Calculated properties

HSE06 run on Ba2ScBiO6 (#148) (remark: doubtful; without LO-TO splitting) finished: highest phonon wavenumber at q = 0 (without LO–TO splitting) = 733 cm-1
SCAN run on Hg2Pb2TeSe3 (#42) finished: calculated band gap = 0.2 eV
HSEsol run on In3Se2S2 (#12) finished: density of states within about 0.4 eV of the Fermi energy = 0.170 states/eV per atom
LDA run on BaNi4O8 (#166) finished: density of states within about 0.4 eV of the Fermi energy = 0.740 states/eV per atom, degree of spin polarisation around EF = 43.05 %, largest single-site spin moment (m_max) = 0.546 μB
HSE06 run on NiZn2Si (#139) finished: calculated band gap = 0.0 eV
PBEsol+DMFT run on RuCoAl (#63), (001) in-plane biaxial strain of +1.6%, no out-of-plane cell relaxation finished: maximum dynamically screened moment of a d shell in the paramagnetic state = 1.289 μB, max. instantaneous d moment = 1.776 μB, mass enhancement factor = 2.952
TM run on Hf2ZrTiN4 (P-6m2) finished: formation enthalpy = -1.8 eV per atom
r2SCAN run on hexagonal CrSi2, ε_[0001] = -1.2%, uniaxial finished: atomic volume = 12 Å^3/atom; vs measured: unstrained CrSi2 (P6422): volume 12.02 Å³/atom (diffraction)
MS-PBEl run on A15 V3Si, ε_[110] = -1%, uniaxial finished: density of states within about 0.2 eV of the Fermi energy = 1.458 states/eV per atom, E_strain = 0.123 meV atom⁻¹, longitudinal stress in uniaxial tension (+) or compression (−) = -1.052 GPa
PET-OMat-S (machine-learned potential) run on Zr3AlC (#221) finished: formation enthalpy = -0.6 eV per atom
PBEsol run on In3GaAlP5 (#160) finished: hole conductivity effective mass (directional harmonic mean) = 0.187 m_0, arithmetic mean of the Voigt and Reuss shear moduli = 37.17 GPa, polycrystalline Young's modulus (Hill) = 95.32 GPa, C11 = 128.2 GPa, C12 = 47.35 GPa
PBEsol run on LiLu2RuO6 (#14), ε_[010] = -2.4%, uniaxial finished: net magnetic moment μ = 0.3 Bohr magnetons per atom